Calculated properties

Mn2B2Si in Cmmm
functional: SCAN+rVV10
remark: doubtful: the cell isn't fully relaxed
atomic volume: 8.3 Å3/atom

GeSi3 in P-6m2
functional: DFT (PBEsol)
atomic volume: 20.6 Å3/atom

germanium monotelluride in Cmcm
functional: rev-vdW-DF2
atomic volume: 30.7 Å3/atom
measured: GeTe (Fm-3m): volume = 26.81 Å³/atom (diffraction)

CsRb2KH4 in P4/mmm
functional: PBEsol+D3(BJ)
atomic volume: 24.7 Å3/atom

Cd3S2Se in Immm, 1.5 GPa
functional: r2SCAN meta-GGA
atomic volume: 20.8 Å3/atom

TiTaAl6 in P4/mmm
functional: PET-MAD-S 1.6 (machine-learned potential)
atomic volume: 15.6 Å3/atom

KLaO2 in R-3m
functional: PET-OMAD-S (machine-learned potential)
atomic volume: 18.0 Å3/atom
measured: volume = 18.49 Å³/atom (diffraction)

LaPtSi3 in Fmm2
functional: HISS
atomic volume: 18.1 Å3/atom

Mg2La2Cu2Si3Ge in C2
functional: HSE06 hybrid DFT
atomic volume: 19.4 Å3/atom

Pb2SnS2Te in P-3m1, -1.2% [0001] uniaxial strain
functional: PET-OMAD-S (machine-learned potential)
atomic volume: 27.3 Å3/atom

Ni5Au in P4/mmm
functional: DFT (PBEsol)
atomic volume: 11.6 Å3/atom

Cd3HgZn2Te6 in P3m1
functional: r²SCAN+rVV10
atomic volume: 32.4 Å3/atom

LaPtSb in P6_3/mmc
functional: mBEEF
atomic volume: 25.0 Å3/atom

MgHfO3 in R3c
functional: DFT-LDA
atomic volume: 11.0 Å3/atom

Er2SbSe in R-3m
functional: HSE06 hybrid DFT
atomic volume: 26.0 Å3/atom

sodium dititanate in C2/m
functional: MACE-MPA-0 (machine-learned potential)
atomic volume: 14.3 Å3/atom

SrNi2Ga3 in P6/mmm
functional: LAK
atomic volume: 17.5 Å3/atom

VNb2 in I4/mmm
functional: BEEF-vdW
atomic volume: 16.7 Å3/atom

MgCu2GeTe4 in I-42m, at 4 GPa
functional: DFT (PBEsol)
atomic volume: 26.1 Å3/atom

LaYRhGe in Amm2
functional: HSE06 hybrid DFT
atomic volume: 23.9 Å3/atom

Ca2V2O7 in P-1, +3% uniaxial strain along [010]
functional: r2SCAN meta-GGA
atomic volume: 13.4 Å3/atom

TaTiVN3 in P3
functional: r2SCAN meta-GGA
atomic volume: 10.3 Å3/atom

InGa2Te2Se in Cm, biaxial ε_∥ = -3%, (001) plane
functional: rVV10
atomic volume: 31.1 Å3/atom

Hf4VS6Se4 in P3m1
functional: r²SCAN+D3(BJ)
atomic volume: 22.6 Å3/atom

Ta2AsP in Imm2
functional: BLYP
atomic volume: 17.6 Å3/atom

CdSnS2 in R-3m
functional: r2SCAN meta-GGA
atomic volume: 22.4 Å3/atom

Mg2ZnN2 in C2/m
functional: SevenNet-l3i5 (machine-learned potential)
atomic volume: 13.9 Å3/atom

Cu2AgB in R3m
functional: PET-OMat-S (machine-learned potential)
atomic volume: 12.3 Å3/atom

Y4Ga2N in I4/mmm
functional: DFT (PBEsol)
atomic volume: 22.6 Å3/atom

Nb4C2SeSTe2 in Cm
functional: r²SCAN+D3(BJ)
atomic volume: 18.0 Å3/atom

Co4Pd3Pt in I4/mmm
functional: r2SCAN meta-GGA
atomic volume: 13.3 Å3/atom

Nb5Mo3 in P4/mmm
functional: r2SCAN meta-GGA
atomic volume: 17.0 Å3/atom